{"formula": "Ga2AlAs3", "sg": "P3m1", "case": "-1.2% biaxial strain in the (0001) plane", "xc": "GLLB-SC", "hole effective mass (harmonic mean over directions) [m₀]": 0.194}
{"formula": "monoclinic ordered Hf0.5Zr0.5Se2", "sg": "P21/m", "case": "uniaxial strain ε = -1% along [100]", "xc": "r²SCAN", "E_strain [meV atom⁻¹]": 0.639, "tension-positive uniaxial stress [GPa]": -0.832}
{"formula": "WMoS2Se2", "sg": "P3m1", "case": "-1% uniaxial strain along [11-20]", "xc": "vdW-DF-cx", "calculated smallest direct gap [eV]": 0.865, "measured": "WMoS2Se2 (alloy, P63/mmc): optical gap = 1.74 eV (nanostructure, UV-Vis absorbance)"}
{"formula": "t-hafnium oxide", "case": "uniaxial strain ε = +1% along [001]", "xc": "HSE06@PBE", "calculated smallest direct gap [eV]": 6.529, "measured": "unstrained HfO2 (monoclinic, P21/c): smallest direct gap = 5.61 eV (powder, 300 K, diffuse reflectance)"}
{"formula": "trigonal InSbNAs", "sg": "P3m1", "xc": "r²SCAN", "lowest zone-centre optic mode frequency (negative when imaginary) [cm⁻¹]": 70.40}
{"formula": "monoclinic Rb2CoTe2O6", "sg": "C2/m", "xc": "PBE+U", "lattice parameter along the a axis [angstrom]": 10.28, "b lattice parameter [angstrom]": 5.869, "unit-cell parameter c [angstrom]": 7.447, "angle between the a and c axes of the conventional cell [°]": 116.6}
{"formula": "cubic AgTe", "sg": "Fm-3m", "xc": "GGA-PBE", "calculated density [g cm⁻³]": 7.806, "average distance from each atom to its closest neighbor [angstrom]": 2.926, "lattice parameter along the a axis [angstrom]": 5.852, "shortest distance between silver and a neighbouring atom [angstrom]": 2.926, "measured": "AgTe (empressite, Pnma): density = 7.51 g/cm³ (298 K)"}
{"formula": "B2 nickel monosilicide", "xc": "PW91", "formation energy [eV atom⁻¹]": -0.23, "measured": "NiSi (Pnma): formation enthalpy = -20.6 kcal/mol (298 K)"}